r²SCAN gives a sheet of ITl (ε_biax = +1.5% in plane) a mean distance to the nearest neighbour of 3.275 Å, a height between the outermost atoms of 3.414 Å, a shortest distance from Tl to its first shell of neighbours of 3.275 Å and a longest distance from Tl to its first shell of neighbours of 3.565 Å.
PBE+D3(BJ) predicts that PtS4Sn [P2/m] has a hole mass (harmonic mean over directions) of 0.496 m_e, a shear modulus (Hill average) of 30.13 GPa, a Young's modulus (Hill average) of 73.88 GPa and a Poisson's ratio (Hill average) of 0.226.
PET-MAD-S 1.6 (machine-learned potential) gives BiLaO8V2 [I-4m2] a volume of 14.7 Å³ per atom.
GGA-PBE predicts that Fe3O5 [Amm2] (shear strain of +1.5% between the [010] and [100] directions) (remark: doubtful) has a density of states within about 0.4 eV of the Fermi level of 0.727 states/eV per atom.
HSE gives Al2InN4Sc [I-4] a calculated smallest direct gap of 4.024 eV.
GW (G0W0 from PBE) gives GaAl3N4 [P-43m] (+1.6% biaxial strain in the (001) plane) a calculated band gap of 4.50 eV. Experiment gives Al0.75Ga0.25N (alloy, wurtzite, P63mc) a band gap of 5.25 eV (film, 300 K, deep-UV photoluminescence).
WC gives TiMoN2 [P4/mmm] a density of states within about 0.2 eV of the Fermi level of 0.606 states/eV per atom and a mean Fermi velocity of 5.367 10⁵ m/s.
GGA-PBE gives body-centered cubic Au a density of states within about 0.2 eV of the Fermi level of 0.284 states/eV per atom and a mean Fermi velocity of 14.02 10⁵ m/s.
vdW-DF-cx gives Na4RuIrO6 [C2] (at 6 GPa) a net moment of 0.25 μB per atom.
GGA-PBEsol gives BeBi2Ge [P3m1] an energy of formation of 0.30 eV per atom.
revPBE gives Ti2Sn [P63/mmc] (at 5 GPa) (remark: doubtful) a density of states within about 0.2 eV of the Fermi level of 0.489 states/eV per atom.
LDA gives Ga2Ge2S3Se2 [P3m1] an energy of formation of -0.45 eV per atom.
GGA-PBEsol gives Ta2WMo3C6 [Cm] (+4.5% uniaxial strain along [001], other dimensions held) a calculated band gap of 0.00 eV.
GGA-PBEsol predicts that C2SiTi [R3m] ((0001)-plane biaxial strain: -1.5%) has a volume of 11.3 Å³ per atom.
GGA-PBE gives As4O4SeTe [C2/m] a volume of 19.2 Å³ per atom.
GGA-PBEsol predicts that C2Co3Fe3Zn2 [P4mm] ((001)-plane biaxial strain: -1%) has a strain normal to the (001) plane of 0.511 %.
GGA-PBEsol gives B2Co2FeNi [Cm] ((010)-plane biaxial strain: +2%) a volume of 8.6 Å³ per atom.
GGA-PBE gives ordered Sn0.5Ge0.25Si0.25 [Cm] (-0.8% strain applied along the [100] axis) a volume of 28.6 Å³ per atom.
LAK predicts that B2 RuTi has an energy of formation of -0.89 eV per atom. Experimentally, it has a formation enthalpy of -154 kJ/mol (by calorimetry).
MACE-MPA-0 (machine-learned potential) predicts that ordered Ga0.5Al0.5Sb [R3m] has a volume of 29.9 Å³ per atom.
MACE-MPA-0 (machine-learned potential) gives InGa3N2Sb2 [Cm] (remark: without LO-TO splitting) a top optical phonon of 434 cm⁻¹.
PBE+D3(BJ) gives BiOS2Y [P4/nmm] a shear modulus (Hill average) of 32.07 GPa, a Young's modulus (Hill average) of 83.71 GPa, an elastic constant C11 of 154.2 GPa, an elastic constant C12 of 63.85 GPa, an elastic constant C13 of 36.10 GPa and an elastic constant C33 of 93.86 GPa.
LDA gives B2CoFe [Pmn2_1] a net moment of 0.24 μB per atom.
HSEsol predicts that TiGe3O8 [C2/m] has a calculated band gap of 3.32 eV.